Computed values

Calculations on neutral V_Hf (site 2 of 2) in Ge1 Hf2 O8 Si1 in C2 (24-atom supercell, referenced to the pure elements) with DFT (LDA) (remark: doubtful: it includes the strain energy of another functional's geometry) yield an E_form of 18.65 eV.

Calculations on Sr_La (next to 6 La and 6 Sc) in La2 Sc1 in R32 (1 out of 16) with r²SCAN+SOC (remark: doubtful: it includes the strain energy of another functional's geometry) yield a substitution energy of 0.64 eV.

Calculations on Au_Mg in Mg1 N4 W1 Zn2 in I-42m (1 out of 5) with DD-RSH-CAM yield a calculated largest energy gap near the Fermi level of 1.728 eV, a calculated energy of the lowest unoccupied state relative to the highest occupied state of 1.670 eV, a total magnetization of the cell of 1 Bohr magnetons and a largest atomic spin magnetic moment of 0.365 Bohr magnetons.

With WC, we obtain for a neutral H vacancy in KHBr2 in P63/mmc (32-atom cell, from the pure elements) (remark: doubtful: it includes the strain energy of another functional's geometry) an E_form of 1.47 eV.

With DFT (r2SCAN), we obtain for the (10-10) surface of V3Mo3Sb2 in R32 (6.1 Å film) an average nearest-neighbor distance ⟨d_NN⟩ of 2.438 angstrom, an extent of the slab's atomic coordinates along the surface normal of 4.787 angstrom and a smallest interatomic separation of 2.268 angstrom.

Calculations on Cu1 Ga1 U1 (10-10) in P6_3/mmc (slab thickness = 11.9 Å) with DFT (PBEsol) yield an electronic density of states near the Fermi level (within about 0.2 eV) of 1.597 states/eV per atom, a spin polarisation of the electronic states near the Fermi level of 44.18 % and a largest atomic spin magnetic moment of 1.984 Bohr magnetons.

With PET-OMAD-S (machine-learned potential), we obtain for Nb2WGe6 in C222 a modulus of rigidity (Hill average) of 105.8 GPa, a modulus of elasticity (Hill average) of 259.5 GPa, a maximum zone-centre vibrational frequency of the computational cell of 261.5 cm-1, a Poisson's ratio (Voigt–Reuss–Hill average) of 0.227, a polycrystalline P-wave velocity of 5.590 km s⁻¹ and a v_t (polycrystal) of 3.323 km s⁻¹.

Calculations on AgIn5Te8 in P-42m with AM05 yield a calculated largest energy gap near the Fermi level of 0.342 eV and a calculated energy of the lowest unoccupied state relative to the highest occupied state of 0.342 eV. Measurements on AgIn5Te8 (P-42m) find a band gap of 1.11 eV (optical).

With DFT (PBEsol), we obtain for zinc metastannate (010) in Pnc2 (slab thickness = 7.8 Å) an ionisation energy of 5.89 eV.

Calculations on a neutral Ge-on-Pd antisite in YPdZnGe2 in I-4m2 (25-atom cell, from the pure elements) with r²SCAN-L (remark: doubtful: it includes the strain energy of another functional's geometry) yield an E_form of 3.06 eV.

Calculations on As2 Cd1 Cs2 Mg1 in P-4m2 with DFT (r2SCAN) yield an elastic stiffness coefficient c44 of 12.28 GPa, a Poisson's ratio (Voigt–Reuss–Hill average) of 0.210, a polycrystalline P-wave velocity of 2.963 km s⁻¹, a v_t (polycrystal) of 1.794 km s⁻¹ and a θ_D^el of 187.0 K.

Calculations on Cl2 Cu1 F1 Rb1 (100) in I4/mcm (slab thickness = 3.6 Å) with DFT (PBEsol) (remark: doubtful: the k-mesh, or the interpolation on it, may be too coarse) yield an electronic density of states near the Fermi level (within about 0.2 eV) of 0.251 states/eV per atom.

Calculations on Co_Cr in chromium in Im-3m (12.5% Co-doped) with DFT (PBEsol) (remark: doubtful) yield a lattice parameter a of 2.816 angstrom, an average of the 8 shortest interatomic distances from the doping site of 2.439 angstrom and a change in average atomic volume of 0.164 %.

With DFT (PBEsol), we obtain for Cd3 Hg1 S5 Zn1 (11-20) in R3m (slab thickness = 6.1 Å) a specific surface energy of 0.41 J/m².

With DFT (r2SCAN), we obtain for neutral V_Mg in Mg1 Sc2 Sn2 in P4/mbm (30-atom supercell, referenced to the pure elements) an E_form of 1.35 eV.

With hybrid DFT (HSE06), we obtain for Pb3 S1 Se2 in Cmcm a calculated bandgap of 0.24 eV.

Calculations on Ag1 Cr1 Te2 in R-3m with PBEsol+DMFT yield a maximum long-time d-shell magnetic moment in the paramagnetic phase of 3.398 Bohr magnetons and a largest equal-time local magnetic moment of any d shell of 3.602 Bohr magnetons.

With DFT (PBEsol), we obtain for O8 Si1 Sn3 in P3 a ΔE_f of -1.66 eV/atom.

With DFT (PBEsol), we obtain for neutral V_Ge in Ge2 Li4 N6 Sr3 in C2/m (45-atom supercell, referenced to the pure elements) an E_form of 7.44 eV.

Calculations on Ge2 Ir2 La1 (100) in P4/nmm (slab thickness = 4.3 Å) with hybrid DFT (HSE06) (remark: doubtful: it includes the strain energy of another functional's geometry) yield a specific surface energy of 1.44 J/m².

With DFT (r2SCAN), we obtain for Mo1 Nb1 W4 (11-20) in P3m1 (slab thickness = 6.7 Å) (remark: doubtful) an electronic density of states near the Fermi level (within about 0.2 eV) of 0.810 states/eV per atom.

Calculations on Mo3 Nb1 S8 in Cm with rev-vdW-DF2 (remark: doubtful: it includes the strain energy of another functional's geometry) yield a ΔE_f of -1.15 eV/atom.

With DFT (r2SCAN), we obtain for Gd1 K1 O3 Pd1 (100) in C2/m (slab thickness = 6.3 Å) a magnetization M of 1.17 μ_B/atom.

With B1WC, we obtain for neutral Sn_i in Ag2 Cd1 S2 Se2 Sn1 in C2 (32-atom supercell) a calculated largest energy gap near the Fermi level of 1.139 eV and a calculated energy of the lowest unoccupied state relative to the highest occupied state of 1.139 eV.

Calculations on Ta_Ca in Ca1 S2 Y1 in R-3m (1 out of 7) with DFT (PBEsol) yield an electronic density of states near the Fermi level (within about 0.4 eV) of 0.312 states/eV per atom.

With DFT (r2SCAN), we obtain for C5 Mo1 Ta2 Zr2 (010) in Imm2 (slab thickness = 4.5 Å) (remark: doubtful) an electronic density of states near the Fermi level (within about 0.2 eV) of 0.307 states/eV per atom.

Calculations on Ag5 Au1 (10-10) in P-62m (slab thickness = 8.6 Å) with DFT (r2SCAN) yield a specific surface energy of 1.05 J/m².

With DFT (r2SCAN), we obtain for In1 Sr3 Zn1 (001) in Cmcm (slab thickness = 8.5 Å) (remark: doubtful: it includes the strain energy of another functional's geometry) a specific surface energy of 0.54 J/m².

With Stillinger-Weber (force field), we obtain for Cd4ZnSe2S3 in P1 a volume per atom of 24.9 Å^3/atom.

Calculations on P_O (site 1 of 6) in O12 Y4 Zr3 in P-1 (1 out of 24) with DFT (r2SCAN) yield a calculated largest energy gap near the Fermi level of 2.000 eV and a calculated energy of the lowest unoccupied state relative to the highest occupied state of 1.016 eV.

With DFT (r2SCAN), we obtain for Al5 Co2 Ir1 Ni2 in C2/m a mean bond length at the Ni site for 8-fold coordination of 2.484 angstrom and a mean bond length at the Ir site for 8-fold coordination of 2.525 angstrom.

With HISS+SOC, we obtain for the (11-20) surface of Al2BPAs2 in P3m1 (7.5 Å film) (remark: doubtful: it includes the strain energy of another functional's geometry) a specific surface energy of 0.57 J/m².